NbWIr2O8 (Pm) by vdW-DF → electronic density of states near the Fermi level (within about 0.4 eV) 0.462 states/eV per atom
TaP (I41md), -0.8% uniaxial strain along [100] by PET-OMAD-S (machine-learned potential) (remark: without LO-TO splitting) → highest Γ-point phonon frequency 395 cm-1 [experimental value: unstrained TaP (I41md): highest zone-centre phonon 411 cm⁻¹ (single crystal, Raman at room temperature)]
Sc3TiN4 (No. 221) by RPBE → B0 204 GPa
chromium nitride (No. 139) by PBE+D3(BJ) → electronic density of states near the Fermi level (within about 0.2 eV) 0.624 states/eV per atom, average vF 3.182 10⁵ m/s
HfZrGe2O8 (No. 82), (001) biaxial strain, ε = +1.6% by PBE → elastic strain energy 7.512 meV per atom, avg. in-plane stress (+ = tension) 6.964 GPa
ordered Cd0.5Hg0.5S (No. 160), +1% [11-20] uniaxial strain, lateral dimensions fixed by Stillinger-Weber (force field) → lowest zone-centre optic mode frequency (negative when imaginary) 74.06 cm-1
SnSiGe8C2 (No. 8), (010) biaxial strain, ε = +0.8% by PBE+D3(BJ) → electronic density of states near the Fermi level (within about 0.4 eV) 0.102 states/eV per atom
LiCrRu2 (No. 225) by PBEsol → B0 232 GPa
ZrMoCN (No. 156), +3% [0001]/[11-20] shear strain by PBEsol → ⟨dNN⟩ 2.190 Å, distance from zirconium to the closest atom in its first coordination shell 2.273 Å, distance from Zr to its farthest first-shell neighbor 2.389 Å
hcp cobalt by revPBE → lowest zone-centre optic mode frequency (negative when imaginary) 156.2 cm-1
Ca2ScMnO5 (No. 46) by PBE+U → maximum spin magnetic moment on a single atom 3.880 μB
Pb4SSeTe2 (No. 10), +1.8% [100]/[010] shear strain by GFN1-xTB (tight binding) → elastic strain energy 1.716 meV per atom, tangential stress 1.126 GPa
CSi3 (No. 156), ε_[0001] = +2.4%, uniaxial by GFN1-xTB (tight binding) → volume per atom 16.5 Å³ per atom
SnS, sheet by HSE06@PBE → calculated VBM–CBM gap 1.71 eV
Na2SnPbI6 (No. 123) by PBE → volume per atom 50.5 Å³ per atom
Co3NiGeSi3 (No. 146) by PBEsol → calculated VBM–CBM gap 0.00 eV
NbMoS4 (P-3m1), -0.8% biaxial strain in the (0001) plane by r2SCAN+D3(BJ) (remark: doubtful: the average over energy may be far from the value at the Fermi level itself, and can even change the other way) → electronic density of states near the Fermi level (within about 0.4 eV) 0.338 states/eV per atom
titanium orthosilicate (No. 164), at a pressure of 8 GPa by rigid-ion Morse (force field) → volume per atom 18.7 Å³ per atom
ordered Ga0.5Al0.5P (No. 115), at a pressure of 1.5 GPa by r2SCAN → a-axis length 3.846 Å, unit-cell parameter c 5.433 Å, calculated density 3.278 g/cm³, ⟨dNN⟩ 2.354 Å, distance from phosphorus to the closest atom in its first coordination shell 2.354 Å, distance from P to its farthest first-shell neighbor 2.354 Å
Ba2ScTaO6 (No. 123) by PBEsol → calculated VBM–CBM gap 1.07 eV [experimental value: Ba2ScTaO6 (Fm-3m): band gap 4.66 eV (powder, diffuse reflectance)]
Si2P2O (No. 36) by PBE → me* 0.47 m0
La3RuAl2O9 (No. 65) by PBEsol → ΔHf -3.00 eV/atom
CuCrTe2 (No. 115) by SevenNet-0 (machine-learned potential) → elastic constant C44 15.79 GPa, Poisson's ratio (Voigt–Reuss–Hill average) 0.388, speed of sound (longitudinal, polycrystalline) 3.323 km s⁻¹, polycrystalline transverse sound velocity 1.419 km s⁻¹, θD from elastic constants 157.4 K
Ta3V (No. 10), (001) biaxial strain, ε = -1.6% by PET-OMAD-S (machine-learned potential) → elastic strain energy 2.911 meV per atom, avg. in-plane stress (+ = tension) -1.838 GPa
W2SeTe3 (P3m1) by LDA → lowest zone-centre optic mode frequency (negative when imaginary) 28.48 cm-1
ordered Ge0.25Si0.75 (No. 156) by r2SCAN → volume per atom 20.7 Å³ per atom
gallium antimonide (No. 191) by r2SCAN → volume per atom 24.1 Å³ per atom
Mg4TiN4 (No. 215) by PBE (remark: without LO-TO splitting) → highest Γ-point phonon frequency 608 cm-1
CaSeS (No. 9) by LDA → mean distance between the calcium site and the 8 closest atoms 2.914 Å
Cu2CN2 (No. 139), -2.25% (100) biaxial strain, out-of-plane dimension fixed by WC → calculated minimum vertical band gap 1.400 eV
B4N3P (No. 187) by GFN1-xTB (tight binding) (remark: doubtful: it relaxed to a cell whose proportions differ from the given one's by over 8%) → VRH shear modulus G 45.90 GPa, E_VRH 121.8 GPa, elastic constant C11 599.1 GPa, elastic constant C12 335.9 GPa, elastic constant C13 8.43 GPa, elastic constant C33 20.30 GPa
KTlTeCl6 (No. 131), at a pressure of 3 GPa by LDA → relative change in volume ΔV/V0 -8.398 %